| crystal | space group | case | functional | result | experimental value |
|---|---|---|---|---|---|
| Ba2LaTaO6 | C2/m, no. 12 | - | DFT-PBE | density 6.974 g/cm³; mean distance to the nearest neighbour 2.194 Å; lattice constant a 10.58 Å; lattice constant b 6.131 Å; lattice constant c 6.193 Å; β of the conventional cell 125.1 ° | - |
| calcite-type nickelous carbonate | - | +1% biaxial strain in the (0001) plane | DFT (r2SCAN) | largest spin moment on one atom 1.686 μB; energy relative to the unstrained cell 1.665 meV/atom; mean in-plane stress, positive in tension 3.274 GPa | NiCO3 (R-3c): ordered moment 1.9 μB (for Ni, at 4.5 K, by neutron diffraction, on a powder) |
| Ba2ZrFeO6 | Fm-3m, no. 225 | - | PET-OMat-S (machine-learned potential) | volume 14.1 Å³/atom | - |
| L12 Ni3Fe | Pm-3m, no. 221 | - | DFT-PBE | density of states within about 0.2 eV of the Fermi level 0.698 states/eV per atom; spin polarisation near the Fermi level -58.16 %; largest spin moment on one atom 2.824 μB | ordered moment 2.97 μB (Cu3Au type (L1_2), for Fe, 298 K, neutron diffraction and magnetization) |
| FeCoPtNi | Pmmm | -2% biaxial strain in the (001) plane | DFT-PBEsol | density of states within about 0.2 eV of the Fermi level 0.726 states/eV per atom; mean Fermi velocity 3.683 10⁵ m/s; spin polarisation near the Fermi level -41.28 %; largest spin moment on one atom 2.877 μB | - |
| In2SeS | Pm, no. 6 | Pm order with 56% unlike pairs | PET-MAD-S 1.6+D3(BJ) (machine-learned potential) | volume 27.8 Å³/atom | - |
| w-boron monoarsenide | - | - | DFT-PBE | volume 13.9 Å³/atom | BAs (F-43m): volume 13.63 Å³/atom (diffraction) |
| Mn6FeNi | Pm-3, no. 200 | - | SevenNet-l3i5 (machine-learned potential) | longitudinal speed of sound in a polycrystal 6.340 km/s; transverse speed of sound in a polycrystal 3.222 km/s; elastic Debye temperature 479.1 K | - |
| TiPd3Si3Ge | Pm, no. 6 | - | DFT-PBE | mean distance from the Pd site to its first shell of neighbours 2.709 Å | - |
| ZnHgS2 | P-4m2 | -0.75% uniaxial strain along [100] | DFT-PBE | lowest optical phonon at the zone centre (negative if imaginary) 24.18 cm⁻¹ | - |
| simple cubic elemental tin | - | at 0.5 GPa | DFT (LDA) | volume 27.4 Å³/atom | Sn (I41/amd) at ambient pressure: volume 27.05 Å³/atom (diffraction) |
| ferroelectric orthorhombic hafnium dioxide | - | +2% biaxial strain in the (001) plane | PET-OMat-S (machine-learned potential) | energy relative to the unstrained cell 11.35 meV/atom; mean in-plane stress, positive in tension 7.494 GPa | - |